Q: What does GGA-PBEsol give for CsGeCl₃ [#160]?
A: The volume per atom is 29.5 Å3/atom.

Task: estimate the GGA-PBE result for ScAlN2 [R-3m] (+3.6% biaxial strain in the (10-10) plane, other dimensions held).
Answer: mean NN distance 2.159 angstrom, d_min(Al–first shell) 2.104 angstrom and largest Al–ligand distance in the first coordination shell 2.187 angstrom

Task: estimate the GGA-PBE result for LiIrIn₂ [#225].
Answer: volume per atom 17.5 Å3/atom
When it is measured, the volume is 16.88 Å³/atom (diffraction).

Task: estimate the GGA-PBEsol result for TaNbCN [P3m1] (-1.2% biaxial strain in the (0001) plane).
Answer: lattice parameter a 2.973 angstrom, lattice constant c 5.484 angstrom, volumetric mass density 11.86 g/cm^3, mean NN distance 2.187 angstrom, d_min(Nb–first shell) 2.180 angstrom and largest Nb–ligand distance in the first coordination shell 2.219 angstrom

Task: estimate the GGA-PBE result for Hf2ZrMoN4 [P3m1] (at 10 GPa).
Answer: DOS near E_F (about ±0.2 eV) 0.380 states/eV per atom

Task: estimate the rSCAN result for Rb₂TaNbO₆ [#225].
Answer: volume per atom 13.3 Å3/atom

Q: What does GGA-PBE give for Ba₂CaHf₃O₉ [#123]?
A: The conduction-band effective mass is 0.48 m_0.

Task: estimate the GGA-PBEsol result for rock salt TiN.
Answer: DOS near E_F (about ±0.2 eV) 0.398 states/eV per atom and average Fermi velocity 7.423 10⁵ m/s

Task: estimate the r²SCAN result for TaMoRu₃Co₃ [#99].
Answer: volume per atom 13.0 Å3/atom

Q: What does LDA give for Mn₂FeCo [#47]?
A: The largest Fe–ligand distance in the first coordination shell is 2.777 angstrom.

Q: What does r²SCAN give for PtPdGeSi [#11] ((100) in-plane biaxial strain of -1%)?
A: The lattice parameter a is 5.720 angstrom, the length of lattice vector b is 3.570 angstrom, the lattice constant c is 6.080 angstrom, the volumetric mass density is 10.76 g/cm^3, the mean NN distance is 2.449 angstrom and the d_min(Si–first shell) is 2.413 angstrom.

Q: What does r²SCAN give for BaPbO₃ [#74] (+1% uniaxial deformation along [100]) (remark: without LO-TO splitting)?
A: The highest Γ-point phonon frequency is 608 cm-1.